Simulation summary

Task: estimate the PBEsol result for a film with its surfaces parallel to the (110) planes of PdSn4 (approx. thickness 8 Å, Al instead of the outermost Sn) (remark: doubtful).
Answer: density of electronic states g(E) within roughly 0.2 eV on either side of the Fermi level 0.540 states/eV per atom

Q: What does PBEsol give for the (11-20) surface of GaAl3As4 in P-3m1 (3.7 Å film)?
A: The density of electronic states g(E) within roughly 0.2 eV on either side of the Fermi level is 0.316 states/eV per atom.

Q: What does PBEsol give for orthorhombic CoNiAl2 in Pmc21?
A: The density of electronic states g(E) within roughly 0.2 eV on either side of the Fermi level is 0.648 states/eV per atom.

Q: What does PBE give for the (111) surface of fluorite-type CoSi2 in Fm-3m (15.3 Å film)?
A: The density of electronic states g(E) within roughly 0.2 eV on either side of the Fermi level is 0.458 states/eV per atom.

Task: estimate the PBE+D4 result for the (001) surface of lautite (CuAsS) (10.7 Å thick film).
Answer: density of electronic states g(E) within roughly 0.2 eV on either side of the Fermi level 0.422 states/eV per atom

Q: What does r2SCAN give for the (111) surface of AuCu3-type YIn3 in Pm-3m (8.1 Å thick film) (remark: doubtful)?
A: The density of electronic states g(E) within roughly 0.2 eV on either side of the Fermi level is 0.592 states/eV per atom.

Task: estimate the optB88-vdW result for VIr3 in I4/mmm.
Answer: density of electronic states g(E) within roughly 0.2 eV on either side of the Fermi level 0.748 states/eV per atom and average v_F 4.222 10⁵ m/s

Q: What does r2SCAN+D3(BJ) give for the (001) surface of face-centered cubic aluminum (14.1 Å thick film)?
A: The density of electronic states g(E) within roughly 0.2 eV on either side of the Fermi level is 0.396 states/eV per atom.

Q: What does PBE give for orthorhombic Pt3Cu in Pmmm?
A: The density of electronic states g(E) within roughly 0.2 eV on either side of the Fermi level is 1.389 states/eV per atom.

Q: What does MS2 give for the (11-20) surface of hexagonal TiTaSi2 in P-6m2 (8.7 Å thick film)?
A: The density of electronic states g(E) within roughly 0.2 eV on either side of the Fermi level is 0.624 states/eV per atom.

Task: estimate the PBEsol result for monoclinic PtPdSi2 in P21/m.
Answer: density of electronic states g(E) within roughly 0.2 eV on either side of the Fermi level 0.236 states/eV per atom

Q: What does PBE+D2 give for the (100) surface of MnP-type NiSi in Pnma (10.2 Å film)?
A: The density of electronic states g(E) within roughly 0.2 eV on either side of the Fermi level is 0.432 states/eV per atom.

Task: estimate the r2SCAN result for the (11-20) surface of NiAs-type platinum monobismuthide in P63/mmc (6.5 Å thick film) (remark: doubtful).
Answer: density of electronic states g(E) within roughly 0.2 eV on either side of the Fermi level 0.503 states/eV per atom

Q: What does PBEsol give for hexagonal hafnium monosilicide (HfSi) in P63/mmc?
A: The density of electronic states g(E) within roughly 0.2 eV on either side of the Fermi level is 0.337 states/eV per atom.

Task: estimate the r2SCAN result for the (100) surface of C54 TiGe2 in Fddd (5.0 Å film).
Answer: density of electronic states g(E) within roughly 0.2 eV on either side of the Fermi level 0.680 states/eV per atom

Task: estimate the LDA result for the (110) surface of tetragonal PtCoGeSi in P4mm (9.3 Å thick film).
Answer: density of electronic states g(E) within roughly 0.2 eV on either side of the Fermi level 0.674 states/eV per atom

Q: What does PBEsol give for a sheet of 1T-TiSe2 in P-3m1 (2 layers)?
A: The density of electronic states g(E) within roughly 0.2 eV on either side of the Fermi level is 0.295 states/eV per atom.

Task: estimate the LDA result for the (10-10) surface of rhombohedral Mg5Au in R32 (4.6 Å thick film).
Answer: density of electronic states g(E) within roughly 0.2 eV on either side of the Fermi level 0.499 states/eV per atom

Q: What does PBEsol give for the (10-10) surface of hexagonal NbSiC2 in P63mc (5.5 Å thick film)?
A: The density of electronic states g(E) within roughly 0.2 eV on either side of the Fermi level is 0.475 states/eV per atom.

Task: estimate the PBE result for the (111) surface of L12 PdPt3 (11.4 Å thick film).
Answer: density of electronic states g(E) within roughly 0.2 eV on either side of the Fermi level 2.001 states/eV per atom

Task: estimate the r2SCAN result for orthorhombic Ba3Al2Si2 in Immm.
Answer: density of electronic states g(E) within roughly 0.2 eV on either side of the Fermi level 0.430 states/eV per atom

Q: What does PBEsol give for the (100) surface of tetragonal ScNi2Si2 in I4/mmm (7.6 Å thick film)?
A: The density of electronic states g(E) within roughly 0.2 eV on either side of the Fermi level is 0.719 states/eV per atom.

Task: estimate the PBEsol result for the (001) surface of monoclinic Au4Cu in C2/m (17.5 Å thick film).
Answer: density of electronic states g(E) within roughly 0.2 eV on either side of the Fermi level 0.308 states/eV per atom

Q: What does r2SCAN give for the (110) surface of rocksalt thorium monosulfide (6.0 Å thick film) (remark: doubtful)?
A: The density of electronic states g(E) within roughly 0.2 eV on either side of the Fermi level is 1.023 states/eV per atom.

Task: estimate the PBE result for the (101) surface of tetrataenite (NiFe) (12.4 Å thick film).
Answer: density of electronic states g(E) within roughly 0.2 eV on either side of the Fermi level 0.817 states/eV per atom, spin polarisation near the Fermi level -59.00 % and maximum local spin moment 2.803 μB

Q: What does optB88-vdW give for ReRu3 in P63/mmc?
A: The density of electronic states g(E) within roughly 0.2 eV on either side of the Fermi level is 0.671 states/eV per atom.

As measured, Fe3Pt (Pm-3m) has an ordered moment of 2.7 μB (for Fe).
Task: estimate the WC result for L12 Fe3Pt in Pm-3m.
Answer: density of electronic states g(E) within roughly 0.2 eV on either side of the Fermi level 1.199 states/eV per atom, spin polarisation near the Fermi level -27.67 % and maximum local spin moment 2.529 μB

Q: What does PBEsol give for fluorite-type Al2Cu?
A: The density of electronic states g(E) within roughly 0.2 eV on either side of the Fermi level is 0.285 states/eV per atom and the average v_F is 11.46 10⁵ m/s.

Q: What does PBE give for a film with its surfaces parallel to the (010) planes of TaW (thickness ≈ 9 Å, indexed as {110} in the underlying cubic cell, Nb substituted for the outermost Ta)?
A: The density of electronic states g(E) within roughly 0.2 eV on either side of the Fermi level is 0.793 states/eV per atom.

Task: estimate the PBE result for the (100) surface of D022 Ni3Nb (5.5 Å thick film).
Answer: density of electronic states g(E) within roughly 0.2 eV on either side of the Fermi level 1.210 states/eV per atom

Task: estimate the PBE result for the (010) surface of orthorhombic TiTaGe2 in Amm2 (7.6 Å thick film).
Answer: density of electronic states g(E) within roughly 0.2 eV on either side of the Fermi level 0.855 states/eV per atom

Task: estimate the PBE result for orthorhombic RuNi2Si6 in Immm.
Answer: density of electronic states g(E) within roughly 0.2 eV on either side of the Fermi level 0.236 states/eV per atom